First-principles data

At the TPSS level, simple cubic Sb shows a volume of 29.6 Å³/atom. Measurements on it find a volume of 31.55 Å³/atom (diffraction).

According to DFT (r2SCAN), Mg2CdZn3O6 (Pmmm, orthorhombic) (-1.6% isotropic strain within the (001) plane) has a longest O bond length in the first coordination shell of 2.303 Å and a perpendicular strain ε_⊥ along the (001) normal of 1.229 %.